Computed values

cubic CeNF (space group F-43m, #216) was studied in r2SCAN, where its volume equals 14.2 Å³ per atom.
tetragonal Rb2CdF4 (space group I4/mmm, #139) was studied in r2SCAN, where its volume equals 19.3 Å³ per atom.
hexagonal Y3Sc2Si3 (space group P6_3/mcm, #193) was studied in r2SCAN, where its volume equals 22.5 Å³ per atom.
Experiment gives V2O5 (Pmmn) a volume of 12.91 Å³/atom (diffraction). Within r2SCAN+rVV10, monoclinic V2O5 (space group C2/m, #12) is found to have a volume of 13.3 Å³ per atom.
Measurements on MgAlBO4 (Pnma) find a volume of 8.66 Å³/atom (diffraction). Within r2SCAN+rVV10, orthorhombic MgAlBO4 (space group Pnma, #62) is found to have a volume of 8.6 Å³ per atom.
Within r2SCAN, tetragonal Ba3Hg2 (space group P4/mbm, #127) is found to have a volume of 41.9 Å³ per atom.
Within r2SCAN+rVV10, trigonal AgLuSe2 (space group P3m1, #156) is found to have a volume of 25.0 Å³ per atom.
Within r2SCAN+rVV10, orthorhombic Ba4(O2)Br6 (space group Cmc2_1, #36) is found to have a volume of 32.2 Å³ per atom.
hexagonal Hg3AsS4Cl (space group P6_3mc, #186) was studied in r2SCAN, where its volume equals 25.1 Å³ per atom.
orthorhombic SrSnGeSe3S (space group Ama2, #40) was studied in r2SCAN+rVV10, where its volume equals 26.8 Å³ per atom.
Within r2SCAN+rVV10, rhombohedral CsYSe2 (space group R-3m, #166) is found to have a volume of 32.0 Å³ per atom.
Sr6Si2NH (space group I4/m) was studied in r2SCAN, where its volume equals 27.0 Å³ per atom.
Rb4CaSb2 (space group R-3m) was studied in r2SCAN+rVV10, where its volume equals 54.3 Å³ per atom.
Within r2SCAN+rVV10, tetragonal Tl5Te2I (space group I4/mcm, #140) is found to have a volume of 34.6 Å³ per atom.
Within PBEsol, orthorhombic YIrC2 (space group Amm2, #38) is found to have a volume of 13.2 Å³ per atom.
Within r2SCAN, orthorhombic AuSiAs (space group Cmc2_1, #36) is found to have a volume of 23.1 Å³ per atom.
rhombohedral Pb2AlSbO6 (space group R3m, #160) was studied in HSE06, where its volume equals 12.0 Å³ per atom.
Within r2SCAN+rVV10, orthorhombic BiBr2Cl (space group Pnma, #62) is found to have a volume of 29.7 Å³ per atom.
Within r2SCAN, tetragonal Mn3CuAu (space group P4/nmm, #129) is found to have a volume of 14.6 Å³ per atom.
tetragonal Nb2Si (space group I4/mcm, #140) was studied in PBE, where its volume equals 16.4 Å³ per atom.
tetragonal LaRh2Ge7 (space group P4mm, #99) was studied in r2SCAN, where its volume equals 20.4 Å³ per atom.
Within r2SCAN+rVV10, monoclinic Ir3Te4 (space group C2/m, #12) is found to have a volume of 22.1 Å³ per atom.
tetragonal Y2Cu2In (space group P4/mbm, #127) was studied in r2SCAN, where its volume equals 21.1 Å³ per atom.
In experiments on BaNd2PtO5 (P-4b2), the volume is 15.00 Å³/atom (diffraction). Within r2SCAN, BaNd2PtO5 (space group P4/mbm) is found to have a volume of 15.2 Å³ per atom.
Pd2PtTl3 (space group Cmmm) was studied in r2SCAN, where its volume equals 21.7 Å³ per atom.
Within r2SCAN, ThCr2Si2-type LaPd2As2 is found to have a volume of 19.6 Å³ per atom.
In the lab, PbF2 (Fm-3m) shows a volume of 18.02 Å³/atom (diffraction). orthorhombic PbF2 (space group Pmn2_1, #31) was studied in r2SCAN, where its volume equals 15.9 Å³ per atom.
cubic Li2MgPd (space group Fm-3m, #225) was studied in r2SCAN, where its volume equals 15.2 Å³ per atom.
In experiments on LiTaO3 (R3c), the volume is 10.57 Å³/atom (293 K, diffraction). Within PBEsol, ferroelectric LiTaO3 is found to have a volume of 10.5 Å³ per atom.
Within r2SCAN, YHfN2 (space group R-3m) is found to have a volume of 12.9 Å³ per atom.
As measured, LaPd3 (Pm-3m) has a volume of 18.85 Å³/atom (diffraction). Within r2SCAN+rVV10, tetragonal LaPd3 (space group I4/mmm, #139) is found to have a volume of 18.5 Å³ per atom.
In the lab, ZrV2 (Fd-3m) shows a volume of 17.09 Å³/atom (diffraction). Within r2SCAN, C15 ZrV2 (space group Fd-3m) is found to have a volume of 17.0 Å³ per atom.